Computed values

With SevenNet-0 (machine-learned potential), we obtain for NaLi3I4 [#221] a vt (polycrystal) of 1.455 km s⁻¹ and a θD from the mean sound velocity of 156.8 K.
With r2SCAN, we obtain for Cu3AgO2 [#166] a vt (polycrystal) of 1.203 km s⁻¹ and a θD from the mean sound velocity of 168.9 K.
With LDA, we obtain for a two-dimensional crystal of tungstenite (WS2) [#194] (1L nanosheet) an E_vac − E_CBM of 4.08 eV. In the lab, WS2 (R3m) shows an electron affinity of 3.62 eV (film, 1 layer, inverse photoemission with UPS).
Calculations on a neutral interstitial hydrogen atom in BN [#187] (calculated in a cell of 36 atoms) with rev-vdW-DF2 yield a maximum change in position of a host atom of 0.390 Å.
Calculations on Sr4Zr2SnPbO12 [#83] with SCAN yield an electron band mass of 0.39 m_e.
Calculations on MoRu2IrO8 [Pm] with r2SCAN yield a density of states N(E) averaged over approximately EF ± 0.4 eV of 0.437 states/eV per atom, a spin polarisation near the Fermi level of 12.89 % and a largest on-site spin moment of 0.994 μ_B.
Calculations on HfZrTi2Si4Ge4 [#3] with PBEsol yield an average volume per atom of 15.7 Å3/atom.
With PBE, we obtain for zirconium substituting for titanium in alpha-Ti2O3 (doped with 6.25% zirconium) a length of lattice vector a of 5.131 Å, a cell parameter along the c axis of 14.10 Å, a mean distance between the dopant and its 6 nearest neighbours of 2.128 Å and a relative change in volume per atom of 1.566 %.
With SevenNet-l3i5 (machine-learned potential), we obtain for the PtNi5 (100) surface [#65] (7.2 Å thick) an E_surf of 2.23 J m⁻².
Calculations on WV3O8 [Pmm2] with PBEsol yield a density of states N(E) averaged over approximately EF ± 0.4 eV of 0.428 states/eV per atom, a spin polarisation near the Fermi level of 23.10 % and a largest on-site spin moment of 1.320 μ_B.
With PBE+D3(BJ), we obtain for Ga2Al2SiGeO10 [P1] (remark: doubtful: it includes the strain energy of another functional's geometry) an energy relative to the composition-weighted average of GaAlGeO5 and GaAlSiO5 in their Pc forms of 2.406 meV atom⁻¹.
With PBEsol, we obtain for VFe [R-3m] a mean ρ0 × λ over crystal directions of 5.285 10⁻¹⁶ Ω m², an in-plane ρ0 × λ (⊥ c) of 5.297 10⁻¹⁶ Ω m² and an out-of-plane (c-axis) ρλ product of 5.260 10⁻¹⁶ Ω m².
With PET-OMAD-S (machine-learned potential), we obtain for the ZnCdO2 (110) surface [#123] (4.5 Å thick) an E_surf of 0.52 J m⁻².
Calculations on zinc-blende SiGe [F-43m] with optB86b-vdW yield a θD from the mean sound velocity of 441.5 K.
Calculations on the rock-salt PbS (110) surface (10.6 Å thick) with r2SCAN (remark: doubtful: it includes the strain energy of another functional's geometry) yield an E_surf of 0.54 J m⁻².
Calculations on the NiS (001) surface [#225] (9.3 Å thick) with PBEsol yield an average distance from each atom to its closest neighbor of 2.240 Å, a slab thickness d between the centres of the outermost atoms of 7.344 Å and a minimum atomic pair distance r_min of 2.212 Å.